PBEsol predicts that a (100)-cut slab of SrIr2Si2 (strontium iridium silicide) (~8 Å thick, indexed on the ordered crystal's axes, outermost Ir replaced by Co) has a computed energy band gap of 0.00 eV.
HSE06 predicts that HfTi4N5 (space group I4/mmm) has a computed energy band gap of 0.00 eV.
HSE06 gives the (100) surface of RuNiCuAl2 intermetallic (space group I4mm) (7.4 Å thick layer) a computed energy band gap of 0.00 eV.
LDA predicts that SrCaAuO2Cl (space group P2/m) has a computed energy band gap of 2.59 eV.
r²SCAN+rVV10 gives VPt2Ni (space group F222) a computed energy band gap of 0.00 eV.
r²SCAN+D3(BJ)-ATM predicts that an isolated sheet of NbMoS2Se2 (space group Cm) (layer count 1) has a computed energy band gap of 0.00 eV.
HISS predicts that the (11-20) surface of NiCu2Al intermetallic (space group R3m) (7.9 Å thick layer) has a computed energy band gap of 0.00 eV.
Experimentally, CsC8 (phase not stated) has a band gap of 0 eV (a metal, no gap). rSCAN predicts that CsC8 (cesium carbide) (space group P6/mmm) has a computed energy band gap of 0.00 eV.
HSE06 gives the (110) surface of MoRu3Al2 intermetallic (space group P4/mmm) (6.3 Å thick layer) a computed energy band gap of 0.00 eV.
HSE12 gives a (110) film of Fe4IrAl5 (about 8 Å thick, with Zn for the outermost Al) a computed energy band gap of 0.00 eV.
HISS gives Cd2Zn3S4Se(100) (space group Imm2) (5.9 Å thick layer) a computed energy band gap of 3.21 eV.
When bulk TlHgCl3 (Pnma) is measured, the band gap is 2.74 eV (single crystal, 292 K, optical absorption edge). HISS predicts that the (010) surface of TlHgCl3 (thallium mercury chloride) (space group Pnma) (8.6 Å thick layer) has a computed energy band gap of 4.40 eV.
TM gives HfTiSnS6 (hafnium titanium tin sulfide) (space group Cm) a computed energy band gap of 0.60 eV.
HSE06 predicts that RhPSe (space group P213) has a computed energy band gap of 1.92 eV.
HSE06 gives Ru3CuAl6 intermetallic (space group Amm2) a computed energy band gap of 0.00 eV.
HSE06 predicts that the (010) surface of Ru3NiAl6 (space group Amm2) (8.6 Å film) has a computed energy band gap of 0.00 eV.
TASK predicts that Ga2Si2O7 (space group C2/m) has a computed energy band gap of 5.81 eV.
LDA predicts that an isolated sheet of Ge2O3 (space group R-3) (2-layer-thick film) has a computed energy band gap of 3.18 eV.
HISS gives the (100) surface of AuSn5Sb4 (space group I4/mmm) (6.4 Å film) a computed energy band gap of 0.00 eV.
LDA gives ZrBrCl (space group P21/m) a computed energy band gap of 0.25 eV.
HISS predicts that Hf2ZrRu3Co3Al3 (space group Imm2) has a computed energy band gap of 0.90 eV.
HSE06 gives the (110) surface of Fe3Co2Pd (space group P4/mmm) (3.8 Å film) a computed energy band gap of 0.00 eV.
WC predicts that Mn2Fe2CoPd2Ni (space group Fmmm) has a computed energy band gap of 0.00 eV.
HSE06 gives the (11-20) surface of SrCuBi intermetallic (space group P63/mmc) (4.6 Å thick layer) a computed energy band gap of 1.36 eV.
HSE06 gives the (110) surface of Ir3Ga2Al (space group P4/mmm) (8.5 Å film) a computed energy band gap of 0.00 eV.
HSE12s predicts that Sr2Au3Ga intermetallic (space group Pmm2) has a computed energy band gap of 0.00 eV.
AM05 gives ScSbO4 (space group P21/c) a computed energy band gap of 2.29 eV.
HISS gives the (100) surface of FeCoHfSi2 (iron cobalt hafnium silicide) (space group I-4m2) (3.8 Å thick layer) (remark: doubtful) a computed energy band gap of 0.26 eV.
WC predicts that the (110) surface of Sr4CaZn intermetallic (space group P4/mmm) (11.1 Å thick layer) has a computed energy band gap of 0.00 eV.
PBEsol predicts that the (001) surface of Ta2Mn (space group I4/mmm) (9.7 Å film) has a computed energy band gap of 0.00 eV.
HISS gives the (110) surface of MgIr2In intermetallic (space group Fm-3m) (11.1 Å thick layer) a computed energy band gap of 0.00 eV.
HSE06 predicts that Mo3Ga3B (molybdenum gallium boride) (space group Imm2) has a computed energy band gap of 0.00 eV.